LDA gives monoclinic Ca₂Si₂As₃Br₃ (Cm, monoclinic) (remark: doubtful: it includes the strain energy of another functional's geometry) a ΔE_f of -0.84 eV/atom.
PBE+D3(BJ) gives a sheet of Ta2Mo2O11 (R-3m) (2 layers) an average nearest-neighbor distance of 1.814 angstrom, a thickness between the outermost atoms of 17.66 angstrom and an average spacing between adjacent layers of 8.460 angstrom.
PET-OMat-S+D3(BJ) (machine-learned potential) predicts that SnPtS4 (P2/m) has a ΔE_f of -0.53 eV/atom.
PET-MAD-S 1.6 (machine-learned potential) gives the (110) surface of fluorite-type PtAl2 (Fm-3m) (8.4 Å film) a surface formation energy of 1.43 J/m².
rev-vdW-DF2 gives cubic Al₄Sb₃N (P4̄3m, cubic) a density of states N(E) averaged over approximately E_F ± 0.4 eV of 0.367 states/eV per atom.
PBEsol+U predicts that the (100) surface of TiSiO4 (Cmmm) (6.3 Å film) has an IP of 7.91 eV.
r2SCAN gives tetragonal YScN₂ (P4/mmm, tetragonal) a hole conductivity effective mass (directional harmonic mean) of 0.366 m₀.
PBE+D3(BJ) gives the (110) surface of AlN (F-43m) (4.6 Å film) (remark: doubtful: it includes the strain energy of another functional's geometry) a surface formation energy of 2.76 J/m².
HSE06@PBE gives the (101̄0) surface of GaN (8.4 Å slab) an EA of 3.87 eV. Experiment gives it an electron affinity of 4.06 eV ((10-10) face, scanning tunnelling spectroscopy in vacuum).
PW91 predicts that TiSiGe (Fdd2) has a V/N of 15.2 A^3/atom.
PBE gives a neutral O vacancy (4-fold site) in ZrNbO4 (P-4m2) (24-atom cell) (remark: doubtful) a density of states N(E) averaged over approximately E_F ± 0.4 eV of 0.335 states/eV per atom.
rev-vdW-DF2 predicts that the (100) surface of tetragonal LuNi₂B₂C (I4/mmm, tetragonal) (6.9 Å slab) has a density of states N(E) averaged over approximately E_F ± 0.2 eV of 0.503 states/eV per atom.
revPBE predicts that Sb substituting for Pt in PtCuAsS2 (Cmc21) (1 in 6) (remark: doubtful: it includes the strain energy of another functional's geometry) has a ΔE_sub of 1.66 eV.
PBE predicts that the (100) surface of monoclinic NbMoAs₄ (C2/m, monoclinic) (16.8 Å slab) has a density of states N(E) averaged over approximately E_F ± 0.2 eV of 0.480 states/eV per atom.
EAM (force field) predicts that the (112̄0) surface of trigonal W₂Ag (P3̄m1, trigonal) (4.6 Å slab) has a surface formation energy of 1.60 J/m².
PBEsol predicts that a sheet of WAsBr (under +2% of biaxial strain in its plane) has a lattice parameter a of 3.305 angstrom and a thickness between the outermost atoms of 3.484 angstrom.
r2SCAN predicts that a phosphorus dopant on a molybdenum site in tetragonal MoSiC₂ (P4̄m2, tetragonal) (1 out of 8) (remark: doubtful: it includes the strain energy of another functional's geometry) has a ΔE_sub of -0.86 eV.
PBE gives orthorhombic Y₂Sc₃N₅ (Immm, orthorhombic) a lattice parameter a of 3.307 angstrom, a length of lattice vector b of 4.698 angstrom and a c-axis length of 16.57 angstrom.
PBE+D3(BJ) predicts that monoclinic SnPtS₂Se₂ (Pm, monoclinic) has a V/N of 21.2 A^3/atom.
PBE gives cubic ZnCd₃O₄ (P4̄3m, cubic) a ΔE_f of -1.10 eV/atom.
PBE predicts that the neutral germanium vacancy (site 2 of 3) in trigonal Si₄Ge₃Sn (P3m1, trigonal) (32-site supercell, all Δμ = 0 relative to the elemental phases) has a ΔE_f of 2.30 eV.
LDA gives a free-standing 2D crystal of α-MgCl₂ (R3̄m, rhombohedral) (number of layers: 2) a computed E_g (direct) of 5.638 eV. As measured, bulk MgCl2 (R-3m) has a band gap of 9.2 eV.
PBE predicts that a neutral silicon-on-tin antisite in trigonal SnSi₅ (P31m, trigonal) (36-atom simulation cell) has an average outward relaxation of the first-neighbor shell around the defect of -0.173 angstrom and a max. displacement of host atoms of 0.188 angstrom.
PBE+D3 predicts that a free-standing 2D crystal of monoclinic Sn₂ZnO₃ (P2₁/m, monoclinic) (layer number N = 1) has an EA of 2.73 eV.
PBE gives the (112̄0) surface of rhombohedral CoPtSi₄ (R3̄m, rhombohedral) (7.8 Å slab) an average nearest-neighbor distance of 2.349 angstrom, a height difference between the highest and lowest nuclei in the film of 6.097 angstrom and a closest atom–atom distance of 2.287 angstrom.
PBEsol gives the (112̄0) surface of hexagonal BaSi₂ (P6/mmm, hexagonal) (8.2 Å slab) (remark: doubtful) a density of states N(E) averaged over approximately E_F ± 0.2 eV of 0.393 states/eV per atom.
PBEsol predicts that hexagonal Sr₂Li₂AlSn (P6₃mc, hexagonal) has a density of states N(E) averaged over approximately E_F ± 0.4 eV of 0.425 states/eV per atom and a formation energy referenced to the P63/mmc phases of SrLiSn and SrLiAl of -10.52 meV atom⁻¹.
PBEsol gives the (100) surface of ferroelectric orthorhombic HfO₂ (7.8 Å slab) an EA of 3.16 eV. When HfO2 (phase not stated) is measured, the electron affinity is 2.7 eV.
PBE+D3(BJ) gives monoclinic Ga₃Al₂P₅ (Cm, monoclinic) a computed bandgap of 1.64 eV.
r2SCAN gives monoclinic Cd₄Hg₂SeSTe₄ (C2, monoclinic) a CBM effective mass of 0.05 m₀.
r2SCAN gives the neutral selenium vacancy in trigonal CdHgSeTe (P3m1, trigonal) (36-site supercell, all Δμ = 0 relative to the elemental phases) (remark: doubtful: it includes the strain energy of another functional's geometry) a ΔE_f of 1.41 eV.
HSE06@PBE gives a free-standing 2D crystal of Al₃BN₄ a computed bandgap of 4.13 eV.